Crystal & Space group & Case & expt. & Method & Remark & Result \\
\hline
Ga2 N4 Sc1 Y1 & P4mm, tetragonal & same cell size and shape as YScIn$_{2}$N$_{4}$ & - & hybrid DFT (HSE06) & - & calculated smallest direct gap 1.189 eV \\
Ag1 Ca1 Sb1 & P6$_{3}$mc, hexagonal & - & - & mBEEF & doubtful: the gap is so narrow that the bands may be inverted & electron effective mass 0.32 electron masses \\
La1 Nb1 O8 Si2 & I-4m2, tetragonal & - & - & DFT (PBEsol) & - & bulk modulus 185 GPa \\
Cd1 Cl2 H2 O2 Zn1 & P3m1, trigonal & - & - & r²SCAN+D4 & - & formation energy -1.31 eV per atom \\
CsIrS2 & R3m & - & - & DFT (PBEsol) & - & formation energy -0.72 eV per atom \\
Ca3Zn2Ga & P4/mmm & - & - & HISS & - & volume 25.4 Å³ per atom \\
Al2 Ga1 In1 P4 & P3m1, trigonal & - & - & hybrid DFT (HSE06) & - & calculated band gap 1.97 eV \\
MoSi2-type Ti$_{2}$Pd & - & (100)-plane biaxial strain: -3% & - & PET-OMat-S (machine-learned potential) & without LO-TO splitting & highest zone-center phonon 321 cm⁻¹ \\
Br4 Cl1 Nb1 Rb2 Se1 & I4mm, tetragonal & - & - & DFT (PBEsol) & - & highest zone-centre vibration of the computed cell 338.3 cm⁻¹; energy of mixing from Rb2NbSeCl5 and Rb2NbSeBr5 in the I4mm structure 5.634 meV/atom \\
Co1 Fe1 Ga1 V1 & F-43m, cubic & (001)-plane biaxial strain: +0.8% & - & DFT (PBEsol) & - & calculated band gap 0.00 eV \\
Se2 Te3 Zn5 & R3m, rhombohedral & - & - & PET-OMAD-S+D3(BJ) (machine-learned potential) & - & lowest optical phonon at the zone centre (negative if imaginary) 30.02 cm⁻¹; mean lattice thermal conductivity at 300 K 9.963 W/(m K); lattice thermal conductivity across the c axis at 300 K 10.69 W/(m K); lattice thermal conductivity along the c axis at 300 K 8.509 W/(m K); mean lattice thermal conductivity at 300 K with a single isotope of each element 10.32 W/(m K) \\
Fe2 Ge1 Si1 Y1 & I4mm, tetragonal & (001)-plane biaxial strain: +0.75% & - & hybrid DFT (HSE06) & doubtful: the run may have ended in a false, metastable or unconverged electronic or spin state & density of states within about 0.2 eV of the Fermi level 0.285 states/eV per atom; spin polarisation near the Fermi level 36.28 %; largest spin moment on one atom 1.639 μB \\
Ge1 Si5 Sn2 & P3m1, trigonal & (0001)-plane biaxial strain: +1.6% & - & HISS+SOC & doubtful & calculated band gap 0.26 eV \\
Ba1 F1 Mg1 P1 & P4/nmm, tetragonal & same cell size and shape as BaMgAsF & - & hybrid DFT (HSE06) & - & calculated smallest direct gap 2.475 eV \\
S5 Se1 W2 Zr1 & Cm, monoclinic & at 6 GPa & - & rVV10 & - & volume 18.7 Å³ per atom \\
Ag2 H6 Sn1 & Fm-3m, cubic & - & - & r²SCAN+SOC & - & density of states within about 0.2 eV of the Fermi level 0.041 states/eV per atom \\
Al3 N4 Y1 & I-42m, tetragonal & - & - & DFT (r2SCAN) & without LO-TO splitting & highest zone-center phonon 694 cm⁻¹ \\
Pb1 Y1 Zr1 & P4/nmm, tetragonal & - & - & hybrid DFT (HSE06) & - & bulk modulus 76 GPa \\
As2 Na1 Ni1 V1 & I-4m2, tetragonal & - & - & DFT (r2SCAN) & - & elastic constant C33 41.05 GPa; elastic constant C44 7.53 GPa; Poisson's ratio (Hill average) 0.351; longitudinal speed of sound in a polycrystal 3.465 km/s; transverse speed of sound in a polycrystal 1.658 km/s; elastic Debye temperature 209.7 K \\
rock-salt zirconium monocarbide & - & (110)-plane biaxial strain: -3% & unstrained ZrC (Fm-3m): volume 12.98 Å³/atom (298 K, diffraction) & DFT (r2SCAN) & - & volume 12.5 Å³ per atom \\
F1 Ga1 K2 O2 & P-3m1, trigonal & - & - & hybrid DFT (HSE06) & - & elastic constant C33 194.5 GPa; elastic constant C44 46.36 GPa; Poisson's ratio (Hill average) 0.317; longitudinal speed of sound in a polycrystal 5.892 km/s; transverse speed of sound in a polycrystal 3.050 km/s; elastic Debye temperature 426.5 K \\
Hg2 Mg1 Se4 Zn1 & R3m, rhombohedral & under uniaxial strain of +2.4% in the [0001] direction & - & SevenNet-0 (machine-learned potential) & - & lowest optical phonon at the zone centre (negative if imaginary) 22.42 cm⁻¹ \\
diamond-cubic Ge & Fd-3m & - & volume 22.64 Å³/atom (298 K, diffraction) & r²SCAN+D3(BJ) & - & volume 22.6 Å³ per atom \\
ZrCuAl2 & P4/mmm & - & - & SCAN+rVV10 & - & density of states within about 0.2 eV of the Fermi level 0.377 states/eV per atom; mean Fermi velocity 5.733 10⁵ m/s \\